Na4CdS3 (Imm2) by HSE06 hybrid DFT → volume 24.5 Å³/atom
monoclinic NaCo3O6 (C2/m, No. 12) by r2SCAN+rVV10 → volume 11.0 Å³/atom
CeNiAl (P$\bar{6}$2m) by r2SCAN meta-GGA → volume 18.3 Å³/atom
anti-ReO3-type Na$_{3}$N by r2SCAN meta-GGA → volume 26.1 Å³/atom; vs observed: volume = 26.37 Å³/atom (293 K, diffraction)
KNa$_{2}$N (Fm$\bar{3}$m) by r2SCAN meta-GGA → volume 16.3 Å³/atom
Tl$_{3}$BS$_{3}$ (P2$_{1}$/m) by r2SCAN+rVV10 → volume 24.7 Å³/atom; vs observed: volume = 24.98 Å³/atom (diffraction)
NaGaSe$_{2}$ (Pna2$_{1}$) by GGA-PBE → volume 28.1 Å³/atom
Li$_{4}$TiO$_{4}$ (Cmcm) by HSE06 hybrid DFT → volume 9.8 Å³/atom
Ba$_{2}$AsCl (Fd$\bar{3}$m) by r2SCAN+rVV10 → volume 36.1 Å³/atom
VO$_{2}$ (Pbcn) by r2SCAN meta-GGA → volume 9.7 Å³/atom; vs observed: VO2 (P21/c): volume = 9.84 Å³/atom (diffraction)
SnS2 (P42/nmc) by r2SCAN meta-GGA → volume 27.1 Å³/atom
V$_{2}$As (P4/nmm) by GGA-PBEsol → volume 13.6 Å³/atom
SbTeI (P$\bar{4}$m2) by r2SCAN+D4 → volume 37.3 Å³/atom; vs observed: SbTeI (C2/m): volume = 34.63 Å³/atom (diffraction)
Cr$_{2}$RuO$_{6}$ (P4$_{2}$/mnm) by GGA-PBE → volume 10.0 Å³/atom
MnIrAl (I$\bar{4}$m2) by GGA-PBE → volume 16.8 Å³/atom
Cs2SnTeS2 (C2/m) by r2SCAN+rVV10 → volume 40.8 Å³/atom
Lu$_{2}$Pd$_{4}$ZnIn (P4/mmm) by GGA-PBE → volume 18.3 Å³/atom
Rb3Au2I (P-3m1) by r2SCAN+rVV10 → volume 42.9 Å³/atom
AgAuBr$_{3}$Cl (Cc) by r2SCAN+rVV10 → volume 26.7 Å³/atom
pyrargyrite Ag3SbS3 (R3c) by GGA-PBEsol → volume 21.3 Å³/atom; vs observed: volume = 21.94 Å³/atom (diffraction)
CaBiO$_{2}$Cl (P2$_{1}$/m) by r2SCAN+rVV10 → volume 19.4 Å³/atom
Fe$_{4}$SiP (P$\bar{6}$) by r2SCAN meta-GGA → volume 11.2 Å³/atom
U2FeSi (I4/mcm) by r2SCAN meta-GGA → volume 18.5 Å³/atom
NiZr$_{4}$S$_{8}$ (F$\bar{4}$3m) by r2SCAN meta-GGA → volume 21.3 Å³/atom